DFT results

the Fe-Pt-Pd compound Fe9PtPd2 [#65] was studied in DFT (PBEsol), where its average volume per atom equals 12.3 A^3/atom.

Within DFT (LDA), AlB3N4 [#44] is found to have an average volume per atom of 10.0 A^3/atom.

ordered In0.5Ga0.5N [#156] was studied in GFN1-xTB (tight binding), where its average volume per atom equals 15.0 A^3/atom.

lead zirconium titanium oxide (Pb3ZrTi2O9) [#99] (+2.25% biaxial strain parallel to (001)) was studied in MACE-MPA-0 (machine-learned potential), where its average volume per atom equals 14.2 A^3/atom.

Within TPSS, cubic strontium stannate (+1% axial strain in the [111] direction) is found to have an average volume per atom of 13.7 A^3/atom. When unstrained SrSnO3 (Pnma) is measured, the volume is 13.07 Å³/atom (diffraction).

Within DFT (PBEsol), strontium tin titanium oxide (Sr2SnTiO6) [#38] is found to have an average volume per atom of 13.0 A^3/atom.

Within WC, palladium is found to have an average volume per atom of 14.7 A^3/atom. Experimentally, it has a volume of 14.71 Å³/atom (diffraction).

ordered Mg0.5Cd0.5Te [#160] (-0.75% biaxial strain parallel to (0001)) was studied in DFT (PBEsol), where its average volume per atom equals 33.5 A^3/atom.

Within PET-OMAD-S (machine-learned potential), YAl3O6 [C2/m] is found to have an average volume per atom of 11.4 A^3/atom.

Within SCAN, Cs2PbPBr [Cmmm] is found to have an average volume per atom of 43.1 A^3/atom.

the Co-Cu-Pt compound CoCuPt [#194] was studied in DFT (PBEsol), where its average volume per atom equals 12.7 A^3/atom.

Within DFT (PBEsol), calcium aluminum zirconium oxide (CaAl2ZrO6) [#155] (P = 3 GPa) is found to have an average volume per atom of 9.7 A^3/atom.

Within Stillinger-Weber (force field), ordered Cd0.875Zn0.125S0.5Te0.5 [#160] (+2% axial strain in the [0001] direction) is found to have an average volume per atom of 28.4 A^3/atom.

Within PET-OMat-S (machine-learned potential), Pb3C2Ge [#44] is found to have an average volume per atom of 23.3 A^3/atom.

Within PET-MAD-S 1.6 (machine-learned potential), hafnium niobium molybdenum nitride (HfNb2MoN4) [#8] is found to have an average volume per atom of 10.7 A^3/atom.

ZrSi5Ge6 [P3m1] was studied in PET-OMat-S (machine-learned potential), where its average volume per atom equals 23.0 A^3/atom.

ordered Hg0.5Zn0.5S0.75Te0.25 [#156] was studied in DFT (r2SCAN), where its average volume per atom equals 24.8 A^3/atom.

Within GFN1-xTB (tight binding), AlB5N6 [Amm2] (at 8 GPa) is found to have an average volume per atom of 8.4 A^3/atom.

Within PET-OMAD-S (machine-learned potential), hafnium titanium ruthenium nitride (HfTiRuN3) [#156] is found to have an average volume per atom of 10.1 A^3/atom.

Within SevenNet-l3i5 (machine-learned potential), ordered HfGe0.5Si0.5O4 [#47] is found to have an average volume per atom of 10.8 A^3/atom.

Within DFT (PBEsol), CuAu-ordered In0.5Ga0.5Sb [#115] (-1% axial strain in the [110] direction) is found to have an average volume per atom of 31.5 A^3/atom.

ordered LiTa0.5Nb0.5O3 [#146] was studied in CHGNet 0.3.0 (machine-learned potential), where its average volume per atom equals 11.0 A^3/atom.

ordered Si0.5Ge0.5 [#164] (+2.4% biaxial strain parallel to (11-20)) was studied in PET-OMat-S (machine-learned potential), where its average volume per atom equals 22.8 A^3/atom.

Within DFT (PBE), ordered CuAl0.25Ga0.75O2 [#164] (-1.2% biaxial strain parallel to (0001)) is found to have an average volume per atom of 10.9 A^3/atom.